Computed values

Al2 F6 K1 O6 Rb1 Ta2 [Cm, #8] by hybrid DFT (HSE06) -> calculated energy gap 6.49 eV
ZnP2O6N2H6 [P-3] by hybrid DFT (HSE06) -> calculated energy gap 6.98 eV
Cs1 Ga2 Pt1 [P-3m1, #164] by r2SCAN+rVV10 -> calculated energy gap 0.00 eV
Fe2VAl [R3m] by hybrid DFT (HSE06) -> calculated energy gap 0.84 eV
CdZnSeS [Pca21] by DD-r2SCANH with spin-orbit coupling -> calculated energy gap 2.68 eV; vs expt.: Cd0.5Zn0.5S0.5Se0.5 (wurtzite, P63mc): band gap 2.43 eV (film, 300 K, optical transmission)
In1 Se3 Y1 [Cmc2_1, #36], start: r²SCAN by GW (G0W0@r2SCAN) -> calculated energy gap 2.73 eV
In1 O5 Sr1 V1 [C2/c, #15] by hybrid DFT (HSE06) -> calculated energy gap 4.10 eV
CdSnSbP [Cc] by hybrid DFT (HSE06) -> calculated energy gap 0.58 eV
As7 Cu4 O24 Te1 [Pmm2, #25] by DFT (r2SCAN) -> calculated energy gap 0.00 eV
Cd10 Cu4 Ga5 Li1 S20 [P2, #3] by hybrid DFT (HSE06) -> calculated energy gap 1.46 eV
Al13O20 [C2/m] by hybrid DFT (HSE06) -> calculated energy gap 0.00 eV
Al5 Ga1 P6 [P31m, #157] by DD-r2SCANH with spin-orbit coupling -> calculated energy gap 2.68 eV
F1 Hf5 O29 Y1 Zr10 [P1, #1] by DD-r2SCANH with spin-orbit coupling -> calculated energy gap 2.21 eV
Pd5PtTe4 [C2] by DFT-PBEsol -> calculated energy gap 0.00 eV
Ca1 O4 W1 [I4_1/a, #88] by hybrid DFT (HSE06) -> calculated energy gap 5.68 eV
Al2 Lu1 O6 Y1 [Pmn2_1, #31] by G0W0 with spin-orbit coupling -> calculated energy gap 8.67 eV